Computed values

HSE06 hybrid DFT predicts that Lu4Au3Li (P4/mmm) has a volume per atom of 22.5 Å³ per atom.

SCAN gives rutile (titanium dioxide) a volume per atom of 10.4 Å³ per atom. Measurements on it find a volume of 10.41 Å³/atom (diffraction).

r2SCAN meta-GGA gives CaAl2S4 (P-42m) a volume per atom of 24.9 Å³ per atom.

DFT (PBEsol) gives Cd5HgS4Se2 (P3m1) a volume per atom of 25.9 Å³ per atom.

r2SCAN meta-GGA gives SnLa2MgO6 (R-3) a volume per atom of 12.9 Å³ per atom.

PET-OMat-S (machine-learned potential) predicts that Al9Pt2Sr (P6/mmm) has a volume per atom of 19.4 Å³ per atom.

r2SCAN meta-GGA gives TiCd2Sn (P4/mmm) a volume per atom of 20.0 Å³ per atom.

PET-OMat-S (machine-learned potential) gives BaPtZn (P63/mmc) a volume per atom of 26.9 Å³ per atom.

PET-MAD-S 1.6+D3(BJ) (machine-learned potential) gives Sc4Se3STe2 (C2) a volume per atom of 26.0 Å³ per atom.

MEAM (force field) gives cubic AlPt3 (+0.8% equibiaxial strain in (110)) a volume per atom of 14.6 Å³ per atom.

r2SCAN+SOC predicts that MoLaN3 (Pmc21) has a volume per atom of 13.4 Å³ per atom.

r2SCAN+rVV10 gives Cs2TeBr4I2 (I4/mmm) a volume per atom of 38.7 Å³ per atom.

HSE06 hybrid DFT predicts that Hf3W3Ge2Si (P-62m) has a volume per atom of 16.8 Å³ per atom.

SCAN+rVV10 predicts that CuLi4NBrCl (Imm2) has a volume per atom of 16.0 Å³ per atom.

HSE06 hybrid DFT predicts that ordered Hg0.4Zn0.6S0.2Se0.8 (R3m) (+2.4% equibiaxial strain in (11-20)) has a volume per atom of 25.6 Å³ per atom.

SevenNet-0 (machine-learned potential) gives SnPbLi2S2Se2 (C2) a volume per atom of 24.7 Å³ per atom.

r2SCAN meta-GGA gives zirconium germanate (Cmmm) a volume per atom of 11.1 Å³ per atom. As measured, ZrGeO4 (I41/a) has a volume of 10.41 Å³/atom (diffraction).

DFT-LDA gives Pt2WS2Se4 (P3m1) (remark: doubtful: it relaxed to a cell whose proportions differ from the given one's by over 8%) a volume per atom of 18.9 Å³ per atom.

mBEEF predicts that Hf2C (R-3m) has a volume per atom of 15.9 Å³ per atom.

r2SCAN meta-GGA gives Zn2FeMnY4C2 (I4/mmm) (remark: doubtful) a volume per atom of 18.5 Å³ per atom.

optB86b-vdW gives W5Ti3 (Im-3m) a volume per atom of 15.7 Å³ per atom.

r2SCAN meta-GGA predicts that Be6S5O (P31m) has a volume per atom of 12.9 Å³ per atom.

DFT-LDA predicts that CdSb2 (P43212) has a volume per atom of 34.1 Å³ per atom.

HSE06 hybrid DFT gives Cu2PbO3 (P2/m) a volume per atom of 13.8 Å³ per atom.